formula; symmetry; case; method; remark; result; measured
MoP; P-6m2; +2% biaxial strain in the (11-20) plane; r2SCAN meta-GGA; -; electrical resistivity at 300 K 13 micro-ohm cm; -
Au7Co; Fm-3m, no. 225; -; DFT (PBEsol); not the ground state; "DOS near E_F (about ±0.2 eV) 0.822 states/eV per atom; spin polarization near the Fermi level -57.40 %; largest single-site spin moment (m_max) 1.818 Bohr magnetons"; -
TiMoSSe3; P3m1; +1.6% biaxial strain in the (0001) plane; r2SCAN+D3(BJ); -; "cell length a 3.405 Å; c-axis length 12.56 Å; ρ_calc 5.438 g/cc; average distance from each atom to its closest neighbor 2.511 Å; shortest Se–neighbor distance in the first coordination shell 2.547 Å; longest Se–X distance (X = first-shell neighbor) 2.577 Å"; -
CdZn5S5Se; P3m1; -; r2SCAN-L; -; electron effective mass m* 0.18 m_e; -
LaY2HfO; P4/mmm, no. 123; -; DFT-LDA; -; E_form -1.2 eV atom⁻¹; -
CsCuSe; Cmcm, no. 63; -; HSE06 hybrid DFT; -; volume 44 A^3/atom; -
Pt2AgZn; P4/mmm, no. 123; at 6 GPa; HISS; doubtful; ⟨v_F⟩ 12.81 10⁵ m/s; -
Y3AgGa2; P4/mmm, no. 123; -; DFT (PBEsol); -; volume 22 A^3/atom; -
AlTaO4; F-43m, no. 216; -; PBE0-1/3; -; volume 23 A^3/atom; AlTaO4 (C2/m): volume 11.73 Å³/atom (diffraction)
Sc2InAlN4; R3m; -; rev-vdW-DF2; -; volume 11 A^3/atom; -
Na2CdZrO4; I-4, no. 82; -; HSE06 hybrid DFT; -; computed band gap E_g 4.1 eV; -
Cd8Se5Te3; P3m1, no. 156; -; HISS; -; computed E_g^dir 1.248 eV; -
AgGaSe2; P-4m2, no. 115; +0.8% axial strain in the [110] direction; HSE12; -; computed E_g^dir 1.242 eV; unstrained AgGaSe2 (chalcopyrite, I-42d): band gap 1.8 eV (298 K, direct)
SrIn2O4; Pnma, no. 62; biaxial ε_∥ = -1.6%, (001) plane; DFT (PBEsol); -; computed band gap E_g 2.1 eV; unstrained SrIn2O4 (tunnel structure, Pnma): band gap 3.6 eV
Li2HfCl6; R-3, no. 148; -; HSE06+D3; -; "cell length a 6.312 Å; c-axis length 17.98 Å; ρ_calc 3.252 g/cc; average distance from each atom to its closest neighbor 2.468 Å; shortest Cl–neighbor distance in the first coordination shell 2.443 Å; longest Cl–X distance (X = first-shell neighbor) 2.557 Å"; -
AlInNb2O8; P2, no. 3; -; DFT (PBEsol); -; E_form -2.6 eV atom⁻¹; -
Na2InSbBr6; R3; -; DFT (PBEsol); -; E_form -1.1 eV atom⁻¹; -
Ca2AuO2Br; R-3m, no. 166; -; vdW-DF3-opt2; -; softest optical mode frequency at q = 0 (negative if unstable) 72.07 cm^-1; -
MgZn5Te6; P3m1, no. 156; -; DFT (PBEsol); -; volume 29 A^3/atom; -
Rb2NaZnF6; Fm-3m, no. 225; cell parameters taken from K2NaZnF6; DFT (PBEsol); -; softest optical mode frequency at q = 0 (negative if unstable) 90.31 cm^-1; -
LaNiCuGa; R3m, no. 160; -; SevenNet-0 (machine-learned potential); -; volume 19 A^3/atom; -
In3AlP2Sb2; Pmm2, no. 25; -; PET-MAD-S 1.6 (machine-learned potential); -; volume 29 A^3/atom; -
HfGeO4; I41/amd; -; DFT (PBEsol); -; computed band gap E_g 4.2 eV; -
H; I4/mmm, no. 139; -; rVV10; -; softest optical mode frequency at q = 0 (negative if unstable) 196.7 cm^-1; -
La6AsPSe4; C2/m, no. 12; -; HSE06 hybrid DFT; -; E_form -2.1 eV atom⁻¹; -
Ga2Se2S3; C2/m, no. 12; -; HSE06+D3(BJ); -; E_form -0.5 eV atom⁻¹; -
MgRu2ZnGa2; P-3m1, no. 164; -; BEEF-vdW; -; E_form -0.2 eV atom⁻¹; -
ZnSiN2; R-3m, no. 166; at 4 GPa; HSE06@PBE; -; computed band gap E_g 3.8 eV; -
Gd6As2PSb3; C2/m; -; HSE06 hybrid DFT; -; volume 28 A^3/atom; -
ZrMoS4; Pmmn; -; r2SCAN+D3(BJ); without LO-TO splitting; highest phonon wavenumber at q = 0 (without LO–TO splitting) 395 cm^-1; -
Mg3Nb2O8; R-3m, no. 166; cell parameters taken from Mg3V2O8; r2SCAN meta-GGA; -; ε_s 8; -
β-BeO; -; +1.5% axial strain in the [100] direction; DFT-LDA; without LO-TO splitting; highest phonon wavenumber at q = 0 (without LO–TO splitting) 986 cm^-1; unstrained BeO (bromellite, P63mc): highest zone-centre phonon 1097 cm⁻¹ (Raman)